Calculated properties

In experiments on Ti (Im-3m), the volume is 17.68 Å³/atom (298 K, diffraction).
Q: What does AM05 give for bcc titanium?
A: The volume is 17 Å³ per atom.

Task: estimate the DFT (PBE) result for zeta-phase Ta4C3.
Answer: density of states within about 0.2 eV of the Fermi level 0.286 states/eV per atom

Q: What does DFT (r2SCAN) give for cubic BaMoO3 (under an applied pressure of 15 GPa)?
A: The volume is 12 Å³ per atom.

Task: estimate the DFT-LDA result for ZrPtSe4 (space group P-3m1).
Answer: density of states within about 0.2 eV of the Fermi level 0.189 states/eV per atom

Task: estimate the HSE06@PBE result for GeBi2Sb2Te7 (space group P3m1) (shear strain of +0.75% between the [1-100] and [0001] directions) (remark: doubtful: the step to a band edge, which was taken from another method's bands, may not hold here).
Answer: calculated band gap 0.5 eV

Q: What does SevenNet-0 (machine-learned potential) give for SrCa3Zn2N4 (space group Amm2)?
A: The volume is 17 Å³ per atom.

Q: What does DFT (PBEsol) give for HfPbGe2 (space group P-4m2) (remark: doubtful)?
A: The density of states within about 0.2 eV of the Fermi level is 0.264 states/eV per atom.

Q: What does SevenNet-0 (machine-learned potential) give for AuAlMn3O8 (space group Cm) (remark: doubtful: it relaxed to a cell whose proportions differ from the given one's by over 8%)?
A: The lowest optical phonon at the zone centre (negative if imaginary) is 85.69 cm⁻¹.

Task: estimate the DFT (PBE) result for Pb2HfTiO6 (space group Pmm2) (remark: doubtful: it includes the strain energy of another functional's geometry).
Answer: formation energy -2.4 eV per atom

Task: estimate the DFT (PBEsol) result for Mg4Ir10CoNiB4 (space group P4/m) (-2.4% biaxial strain parallel to (001)).
Answer: lattice constant a 9.091 Å, lattice constant c 2.938 Å, density 14.91 g/cm³, mean distance to the nearest neighbour 2.257 Å, shortest distance from Co to its first shell of neighbours 2.508 Å and longest distance from Co to its first shell of neighbours 2.508 Å

Q: What does hybrid DFT (HSE06) give for GaVC2 (space group P63mc)?
A: The calculated smallest direct gap is 1.333 eV.

Q: What does DFT (PBE) give for InGaAl2O6 (space group R3) (-1% biaxial strain in the (10-10) plane) (remark: doubtful)?
A: The hole mass (harmonic mean over directions) is 1.886 m_e.

Task: estimate the DFT (r2SCAN) result for SnPbS2 (space group P4/mmm).
Answer: formation energy -0.5 eV per atom

Q: What does PBE+D3(BJ) give for hexagonal zinc thioindate (space group P63mc) (uniaxial strain ∥ [1-100]: -2%) (remark: without LO-TO splitting)?
A: The highest zone-center phonon frequency is 371 cm⁻¹.

Q: What does DFT-LDA give for MoWNi (space group P3m1)?
A: The calculated band gap is 0.0 eV.

Q: What does DFT-LDA give for an atomically thin sheet of GaBCO (using the AlBCO cell parameters) (remark: without LO-TO splitting)?
A: The highest zone-center phonon frequency is 1088 cm⁻¹.